Simulation summary

low cristobalite (silicon dioxide) was studied in DFT-r2SCAN, where its calculated electronic band gap equals 6.21 eV. In experiments on SiO2 (phase not stated), the band gap is 8.8 eV (approximate value).

Within HSEsol, low clinoenstatite magnesium metasilicate (biaxial ε_∥ = -0.8%, (010) plane) is found to have a calculated direct band gap of 6.677 eV. Experiment gives unstrained MgSiO3 (enstatite, Pbca) a band gap of 8.8 eV (300 K, normal-incidence specular reflectance).

Within DFT-PBEsol, monoclinic InNa5S4 (P2_1/m) (biaxial ε_∥ = -0.75%, (010) plane) is found to have a lattice parameter along the a axis of 6.650 Å, a cell length b of 8.814 Å, a c-axis length of 7.748 Å, a crystallographic density D_x of 2.618 g/cm^3, a mean nearest-neighbour (NN) spacing of 2.619 Å and a shortest In–neighbor distance in the first coordination shell of 2.471 Å.

Within revPBE, 4H-carborundum (biaxial ε_∥ = +0.5%, (0001) plane) is found to have a directionally averaged hole effective mass (harmonic mean) of 0.599 m_e, a strain energy per atom of 0.701 meV per atom and an average in-plane normal stress (+ tensile, − compressive) of 2.777 GPa. In experiments on unstrained SiC (4H, P63mc), the hole mass is 1 m_e (300 K).

Within PET-MAD-S 1.6 (machine-learned potential), rhombohedral Ga2InScO6 (R3) (biaxial ε_∥ = -0.75%, (0001) plane) is found to have a cell volume per atom of 10.7 Å³/atom.

monoclinic Cd4S3Se (Cm) (at 4 GPa) was studied in DFT-PBE, where its cell volume per atom equals 25.3 Å³/atom.

A sheet of BiSbSe3 (-2% biaxial strain in its plane) was studied in DFT-PBEsol, where its mean nearest-neighbour (NN) spacing equals 2.827 Å, its out-of-plane distance between the outermost atoms equals 7.061 Å, its shortest Se–neighbor distance in the first coordination shell equals 2.770 Å and its maximum distance from Se to its first-shell neighbors equals 3.034 Å.

Within DFT-r2SCAN, TaWRu (Amm2) is found to have a cell volume per atom of 15.9 Å³/atom.

orthorhombic Pb4S3Se (Cmmm) (biaxial ε_∥ = -1.5%, (001) plane) was studied in PET-OMat-S (machine-learned potential), where its strain energy per atom equals 3.518 meV per atom and its average in-plane normal stress (+ tensile, − compressive) equals -1.377 GPa.

Within DFT-PBEsol, monoclinic Co3PtGe2Si2 (Pm) is found to have a cell volume per atom of 12.9 Å³/atom.

monoclinic WHfO5 (Pm) was studied in PET-OMat-S (machine-learned potential), where its minimum optical phonon frequency ω_min at the Γ point (imaginary modes negative) equals 27.73 cm-1.

Within DFT-PBEsol, a sheet of CoCrCl6 (+4% uniaxial strain along a shortest lattice vector, other dimensions held) is found to have a mean nearest-neighbour (NN) spacing of 2.249 Å, an out-of-plane distance between the outermost atoms of 2.563 Å, a shortest Cl–neighbor distance in the first coordination shell of 2.233 Å and a maximum distance from Cl to its first-shell neighbors of 2.338 Å.

Within MACE-MPA-0 (machine-learned potential), rutile germanium oxide (relaxed from the Pnnm structure) (remark: doubtful: it includes the strain energy of another functional's geometry) is found to have a ΔH_f of -1.78 eV atom⁻¹. Experiment gives GeO2 (P42/mnm) a formation enthalpy of -580.1 kJ/mol (298.15 K).

Within DFT-PBEsol, monoclinic SnSi7C8 (Pm) is found to have a directionally averaged hole effective mass (harmonic mean) of 0.651 m_e.

Within PBE+U, orthorhombic Co2Tl2Si2O7 (Ama2) is found to have a ΔH_f of -2.12 eV atom⁻¹.

Within DFT-HSE06, trigonal WTeMoO9 (P-3m1) (ordered P-3m1 structure with 0% unlike-atom pairs) is found to have a calculated electronic band gap of 2.33 eV.